Calculations on SnPtS2Se2 in C2/m with PBE+D3(BJ) yield an average layer spacing d_avg of 5.719 Å. Calculations on K2TaNbO6 in Fm-3m with PW91 yield a volume of 13.0 Å³/atom. Calculations on a freestanding sheet of Si2Ge2H (F substituted for the outermost H atoms) with r²SCAN yield a VBM depth below vacuum of 7.42 eV. With PBE, we obtain for the (11-20) surface of KSbO3 in R-3 (8.2 Å film) a conduction band minimum below the vacuum level of 4.01 eV. With LDA, we obtain for a neutral La vacancy in LaYO3 in P3m1 (30-atom cell) a mean outward displacement of first-shell atoms from the defect site of 0.273 Å and a largest displacement of a host atom of 0.615 Å. Calculations on In2V2O3S3 in C2 with LDA yield a density of states within about 0.4 eV of the Fermi energy of 0.442 states/eV per atom, a spin polarization near E_F of 71.39 % and a highest spin magnetic moment among all atomic sites of 1.769 Bohr magnetons. With rSCAN, we obtain for Vac_N^{0} in willemite-II silicon nitride in I-43d (28-atom host supercell) a M_tot per cell of 1 Bohr magnetons and a highest spin magnetic moment among all atomic sites of 0.111 Bohr magnetons. With revPBE+D3(BJ), we obtain for the (001) surface of Ruddlesden-Popper Ba2PbO4 in I4/mmm (13.4 Å film) a VBM depth below vacuum of 3.78 eV. Calculations on rhombohedral CrCl3 in R-3 with rVV10 yield a highest spin magnetic moment among all atomic sites of 2.637 Bohr magnetons. When it is measured, the ordered moment is 2.86 μB (single crystal, for Cr, 5.5 K, single-crystal neutron diffraction). Calculations on the (11-20) surface of O3-type sodium chromium disulfide (thickness t = 8.8 Å) with BLYP yield a VBM depth below vacuum of 3.80 eV. With PBE+D4, we obtain for Bi_Mg in magnesium fluoride in Imma (1/8 substitution) (remark: doubtful: it includes the strain energy of another functional's geometry) a substitutional energy of 5.65 eV. Calculations on a freestanding sheet of ordered In0.25Ga0.75Se in P2_1/m (layer count 3) with r2SCAN+D4 yield an energy of cleavage of 0.23 J m⁻². Calculations on F_O (site 2 of 4) in magnesium aluminate in R3m (1/16 substitution) with LAK yield a calculated largest spacing between adjacent energy levels near the Fermi level of 4.995 eV and a calculated HOMO-LUMO energy gap ΔE_HL of 0.000 eV. With PBEsol, we obtain for Cu_Ag (next to 12 Ag) in Ag3Al4 in I4/mmm (1/15 substitution) a density of states within about 0.4 eV of the Fermi energy of 0.304 states/eV per atom. Calculations on a sheet of ZrTe2 in P-3m1 (3 layers) with LDA yield a vacuum work function of 5.14 eV. With PBEsol, we obtain for the (010) surface of CoFe in Cmmm (thickness t = 16.0 Å) a vacuum work function of 5.05 eV. Calculations on CoCu3 in Pm-3m with MACE-MPA-0 (machine-learned potential) yield a Voigt–Reuss–Hill shear modulus of 56.54 GPa, a polycrystalline Young's modulus (Hill) of 149.6 GPa, a maximum zone-centre phonon frequency ω_max of the modelled cell of 238.9 cm⁻¹, a ΔE_mix vs. Fm-3m Cu and Fm-3m Co of 154.9 meV/atom, a ν_H of 0.323 and a polycrystalline longitudinal sound velocity of 4.948 km/s. With PBEsol, we obtain for CoAg in P-6m2 an a-axis lattice constant of 2.664 Å, a cell parameter along the c axis of 4.475 Å, a density of 10.07 g/cm^3, a mean NN distance of 2.664 Å and a min. internuclear distance of 2.664 Å. With PBEsol, we obtain for the (100) surface of MnP-type NiSi in Pnma (10.2 Å film) a vacuum work function of 4.87 eV. Measurements on NiSi (Pnma) find a work function of 4.82 eV. With PBEsol, we obtain for Vac_Al^{0} (site 1 of 2) in InAl2N3 in P6_3mc (36-atom host supercell) a mean outward displacement of first-shell atoms from the defect site of 0.345 Å and a largest displacement of a host atom of 0.389 Å. Calculations on Zn3CdTe4 in P63mc with PBEsol yield a ΔE_f of -0.39 eV atom⁻¹. Calculations on the (001) surface of beta-zirconium monosilicide (thickness t = 13.2 Å) with PBE yield a mean NN distance of 2.583 Å, a distance between the top and bottom atomic planes of the slab of 11.47 Å and a min. internuclear distance of 2.432 Å. With LDA, we obtain for the (11-20) surface of In2Al3As4Sb in R3m (thickness t = 8.4 Å) (remark: doubtful: it includes the strain energy of another functional's geometry) a γ_surf of 0.72 J m⁻². With MACE-MPA-0 (machine-learned potential), we obtain for gadolinium oxyselenide in I4/mmm a ΔE_f of -3.13 eV atom⁻¹. With PET-OMat-S (machine-learned potential), we obtain for the (100) surface of Cd2ZnS2Se in I-4m2 (thickness t = 8.1 Å) a γ_surf of 0.30 J m⁻². Calculations on NiRu3Si8 in Pm-3m with PBE (remark: doubtful: it includes the strain energy of another functional's geometry) yield a mixing energy relative to NiSi2 and RuSi2 in the Fm-3m structure of -37.92 meV/atom. Calculations on the (010) surface of ordered Zr0.5Hf0.5O2 in P2_1/m (thickness t = 3.4 Å) with MS2 (remark: doubtful: it includes the strain energy of another functional's geometry) yield a γ_surf of 1.08 J m⁻². With PBE, we obtain for Nb2V2CN3 in P1 an a-axis lattice constant of 3.057 Å, a unit-cell edge length b of 5.283 Å and a cell parameter along the c axis of 5.291 Å. With PBE, we obtain for La2YLuO6 in Cm a min. internuclear distance of 2.151 Å. With PBE, we obtain for In_Ga^{0} (site 2 of 4) in InGa4AlP6 in P3m1 (36-atom host supercell) a mean outward displacement of first-shell atoms from the defect site of 0.139 Å and a largest displacement of a host atom of 0.143 Å. Calculations on the (010) surface of SnGe2C3 in Imm2 (H-passivated thin film, t = 15.0 Å) with r²SCAN yield a γ (relative to bulk and molecular H2) of -0.263 J m⁻². Calculations on a neutral Se vacancy (site 3 of 3) in WMoSSe3 in P3m1 (24-atom cell, from the pure elements) with r2SCAN+rVV10 (remark: doubtful: it includes the strain energy of another functional's geometry) yield a formation energy E_f of 3.04 eV.